DFT results

* ZrTiSi2, (010) film, about 14 Å thick (on the ordered crystal's own axes): r2SCAN electron work function 2.6 eV
* SrPd$_{5}$ [P6/mmm], point defect $\mathrm{Ba_{Sr}}$, sublattice concentration 1/6: PBEsol ΔE$_{sub}$ 0.2 eV
* MnNi2Si [Fm-3m], neutral Si vacancy, 32-atom cell, from the pure elements: PBEsol E$_{f}$ 3.0 eV
* (110) B2 MnPd surface [Pm$\bar{3}$m], film 4.3 angstroms in thickness: r2SCAN (remark: not the ground state) calculated electronic band gap 0.0 eV; vs experiment: bulk MnPd (P4/mmm): band gap = 0 eV (metallic, no gap)
* BeCdSeTe [P3m1], Sb substituting for Se, 11.1% Sb: PBEsol (remark: doubtful: the moment doesn't fit the electron count, so bands are partly filled on this k-mesh) total spin moment m$_{s}$ of the cell 0.503 Bohr magnetons, max. atomic spin moment m$_{s}$ 0.096 Bohr magnetons
* (11$\bar{2}$0) CoFe surface [R$\bar{3}$m], film 7.5 angstroms in thickness: PBE (remark: doubtful: it includes the strain energy of another functional's geometry) surface energy per unit area 2.3 J/m²
* BN [Fmm2], 2D sheet, number of layers: 3: LDA E$_{vac}$ − E$_{CBM}$ 2.3 eV; vs experiment: BN (cubic, F-43m): electron affinity = -0.3 eV
* Mg$_{2}$Ag$_{3}$In$_{3}$ [P$\bar{6}$m2], neutral point defect $\mathrm{Ag_{i}}$, 24-atom supercell, referenced to the pure elements: MACE-MPA-0 (machine-learned potential) E$_{f}$ 1.0 eV
* β-GaAlO3 [C2/m], (100) surface, 11.9 Å film: LDA (remark: doubtful: it includes the strain energy of another functional's geometry) surface energy per unit area 0.8 J/m²
* Bi$_{3}$Sb$_{3}$Se$_{4}$Te$_{5}$ [P1], neutral point defect $\mathrm{Se_{i}}$, 30-atom supercell, referenced to the pure elements: PET-OMAD-S+D3(BJ) (machine-learned potential) E$_{f}$ 1.0 eV
* CrPS$_{4}$ [C2/m], 2D sheet, layer number N = 1: rev-vdW-DF2 mean nearest-neighbour distance 2.114 Å, height difference Δz between the highest and lowest atoms 3.677 Å, lattice parameter a 7.207 Å, lattice constant b 10.85 Å
* (11$\bar{2}$0) Pb$_{3}$CdTe$_{4}$ surface [R$\bar{3}$m], film 6.7 angstroms in thickness: PBEsol E$_{vac}$ − E$_{CBM}$ 4.3 eV
* TiSnO$_{4}$ [Pmn2$_{1}$]: PBEsol average volume per atom 11 Å³ per atom
* (101) SrFe$_{2}$As$_{2}$ surface [I4/mmm], film 7.5 angstroms in thickness: LDA (remark: doubtful) average DOS within approximately ±0.2 eV of the Fermi level 0.887 states/eV per atom
* NiSi [Pmmn]: PBEsol average DOS within approximately ±0.2 eV of the Fermi level 0.279 states/eV per atom, avg. Fermi velocity v$_{F}$ 5.866 10⁵ m/s
* (010) Y$_{2}$Sc$_{2}$AlPN$_{4}$ surface [Imm2], film 4.5 angstroms in thickness: SCAN electron work function 2.6 eV
* tetragonal SrTiO3 [I4/mcm], (100) surface, 5.5 Å film: rev-vdW-DF2 ionization potential 5.8 eV; vs experiment: SrTiO3 (cubic perovskite, Pm-3m): ionisation energy = 7.5 eV ((001) face, photoelectron spectroscopy)
* (010) Cd$_{2}$SiO$_{4}$ surface [Pbam], film 9.7 angstroms in thickness: PBE E$_{vac}$ − E$_{CBM}$ 4.7 eV
* NaHg2 [P6/mmm], (10-10) surface, 17.9 Å film: revPBE average DOS within approximately ±0.2 eV of the Fermi level 0.372 states/eV per atom
* (0001) Mo$_{2}$As$_{2}$O surface [R$\bar{3}$m], film 12.6 angstroms in thickness: PBE electron work function 4.5 eV
* Ta$_{4}$Nb$_{4}$SiCN$_{4}$ [C222]: LAK (remark: doubtful: it includes the strain energy of another functional's geometry) mixing enthalpy with respect to I$\bar{4}$m2 Ta$_{2}$Nb$_{2}$CN$_{2}$ and I$\bar{4}$m2 Ta$_{2}$Nb$_{2}$SiN$_{2}$ 2.895 meV/atom
* ordered AlP$_{0.5}$As$_{0.5}$ [P3m1]: PBE lattice parameter a 3.964 Å, length of lattice vector c 6.512 Å, ρ 2.996 g/cm^3, mean nearest-neighbour distance 2.412 Å, shortest nearest-neighbor distance 2.394 Å
* ordered NaBr$_{0.75}$Cl$_{0.25}$ [Pm$\bar{3}$m]: PBE ρ 2.900 g/cm^3, mean nearest-neighbour distance 2.973 Å, lattice parameter a 5.946 Å, mean separation ⟨d⟩ between chlorine and its 6 closest neighbors 2.973 Å, mean separation ⟨d⟩ between bromine and its 6 closest neighbors 2.973 Å
* ordered WSi$_{1.5}$Ge$_{0.5}$ [Amm2]: PET-MAD-S 1.6 (machine-learned potential) lowest optical phonon frequency at Γ (imaginary shown as negative) 153.3 cm^-1